Simulation summary

Crystal, Space group, Case, Theory, Result, experiment
ThAs2, #62, -, r2SCAN, theoretical density 8.71 g/cc; decomposition energy ΔE_d (compound minus competing phases) -14 meV/atom; cohesive energy per atom 5.10 eV per atom; total DOS at the Fermi energy 0.05 per eV per atom, -
K2BeSi4O10, #14, -, r2SCAN, formation energy -2.91 eV per atom, -
Sr2Bi2CuO6 (Bi2201), #139, -, r2SCAN, V/N 15.3 Å³ per atom, -
Hg8Sb3O4F15, #2, -, "an independent-particle absorption spectrum (r2SCAN, shifted to HSE06's gap)", optical anisotropy Δn (589 nm) 0.422; refractive index at a wavelength of 589 nm 1.95; calculated absorption onset relative to the band gap 0.47 eV, -
Zr2Os5IrB, #107, -, r2SCAN, calculated band gap 0.00 eV, -
K2PdAs, #63, -, r2SCAN+rVV10, magnetic moment 0.13 μB per atom, -
Li2Si6O13, Cc, -, "r2SCAN, of the electrons alone, at long wavelengths", refractive index 1.489, -
SrGa2N2, #166, -, "a calculation of effective masses (r2SCAN on HSE06's structure, without spin-orbit coupling)", lowest hole effective mass in any crystal direction 0.13 m0; m_h* along the heaviest direction 1.21 m0; splitting between the top two valence bands at the VBM 1.33 eV; smallest splitting between the lowest and next conduction bands near the conduction band minimum 1.69 eV; closest approach in energy of the top valence band to the next lower band around the VBM 1.23 eV, -
Sm2CuAsSe2, R3m, temperature: 300, "Boltzmann equation in PET-OMat, on a structure that the potential relaxed and DFT didn't", "proportion of lattice thermal conductivity due to interband phonon tunnelling at 300 K (Boltzmann transport, machine-learned interatomic potential) 5 %; relative weight of the four-phonon channel in the scattering of phonons that carry heat, from MLIP-based Boltzmann transport at 300 K 9 %; MLIP-BTE mean free path Λ_50 at 50% thermal conductivity accumulation at 300 K 50.2 nm", -
tetragonal double perovskite Ba2HoTaO6, -, -, r2SCAN, V/N 15.0 Å³ per atom, -
α-cristobalite GeO2, -, -, r2SCAN, theoretical density 3.94 g/cc; decomposition energy ΔE_d (compound minus competing phases) 72 meV/atom; cohesive energy per atom 4.93 eV per atom, "GeO2 (phase not stated): density 4.228 g/cm³ (298 K); GeO2 (tetragonal, P42/mnm): cohesive energy 4.9919 eV per atom (0 K)"
NiP3, Im-3, -, "r2SCAN, at 300 K with vibrations", V(300 K) from r2SCAN with phonon contributions 14.95 Å³ per atom, volume 14.92 Å³/atom (diffraction)
LiGe, I4mm, -, r2SCAN, "lowest plasma frequency ω_p along any direction 2.48 eV; maximum plasma frequency over all directions 10.25 eV; root-mean-square Fermi speed ⟨v_F²⟩^(1/2) 13.14 10⁵ m/s; bulk resistivity times mean free path, ρ_0λ 9.6 10⁻¹⁶ Ω m²; ρλ along the best axis 6.7 10⁻¹⁶ Ω m²; ρλ along the worst axis 74.0 10⁻¹⁶ Ω m²", -
MgNiZnSi, P63mc, -, r2SCAN, V/N 14.1 Å³ per atom, -
Sc2AlO3(BO3), C2/m, -, r2SCAN, formation energy -3.40 eV per atom, -
PbZnTe2, #156, -, r2SCAN, electronic part of the relative permittivity (ε_el) 11.20, -
PbPd(CO3)2, P-1, -, HSE06, calculated band gap 3.65 eV, -
Li2Te, P4/nmm, -, r2SCAN+rVV10, theoretical density 3.68 g/cc; decomposition energy ΔE_d (compound minus competing phases) 58 meV/atom; cohesive energy per atom 3.04 eV per atom, "Li2Te (Fm-3m): cohesive energy 2.97 eV per atom (heats of formation); Li2Te (fluorite, Fm-3m): density 3.39 g/cm³ (X-ray)"
Ac2NbO4N, Pnma, -, r2SCAN+rVV10, theoretical density 7.55 g/cc; decomposition energy ΔE_d (compound minus competing phases) 12 meV/atom; cohesive energy per atom 6.94 eV per atom, -
Tl18VO4(PO4)5, P3, -, r2SCAN+rVV10, formation energy -1.70 eV per atom, -
CaGeSi, #109, -, PBEsol, V/N 21.4 Å³ per atom, -
Ca2Pb, #62, -, r2SCAN+rVV10, theoretical density 4.97 g/cc; cohesive energy per atom 3.22 eV per atom, -
LiGaF4, #14, -, r2SCAN, formation energy -3.01 eV per atom, -
Ho9Ti6TaO28, #1, -, "r2SCAN, of the electrons alone, at long wavelengths", refractive index 2.213; Δn 0.066, -
Na2S2O6, #150, window: 120 400, r2SCAN, frequency of the most intense Raman mode in the 120–400 cm⁻¹ range 297 1/cm; dS/dΩ of the strongest Raman line within 120–400 cm⁻¹ 73.4 10⁻⁹ per cm and steradian; differential Raman cross-section per unit volume summed over all non-LO lines between 120 and 400 cm⁻¹ 134.9 10⁻⁹ per cm and steradian; Raman area ratio A_peak/A_total (strongest peak within 120–400 cm⁻¹ over full spectrum) 27 %; maximum phonon frequency ω_max at the Gamma point (no NAC) 1273 1/cm, -
Sb2O3, #14, -, r2SCAN+rVV10, calculated direct band gap 2.63 eV, "Sb2O3 (orthorhombic, Pccn): optical gap 3.3 eV"
CsRb2SiF7, #127, -, r2SCAN, magnetic moment 0.00 μB per atom, -
rock-salt ScN, Fm-3m, -, r2SCAN+rVV10, formation energy -2.26 eV per atom, "formation enthalpy -284.5 kJ/mol (single crystal, 298 K)"
Li4(BH4)Cl3, #9, -, PBEsol, V/N 13.9 Å³ per atom, -
Rb2Pb2O3, #166, -, "a calculation of effective masses (r2SCAN on HSE06's structure, without spin-orbit coupling)", lowest hole effective mass in any crystal direction 0.35 m0; m_h* along the heaviest direction 0.48 m0; splitting between the top two valence bands at the VBM 1.30 eV; smallest splitting between the lowest and next conduction bands near the conduction band minimum 0.00 eV; closest approach in energy of the top valence band to the next lower band around the VBM 1.21 eV, -
Cs2HfCl6, #164, -, r2SCAN, bulk modulus (K) 14 GPa; shear elastic modulus 8 GPa; Young modulus 19 GPa, -
SrSnP, #129, -, r2SCAN, theoretical density 4.58 g/cc; decomposition energy ΔE_d (compound minus competing phases) -25 meV/atom; cohesive energy per atom 3.69 eV per atom; total DOS at the Fermi energy 0.28 per eV per atom, -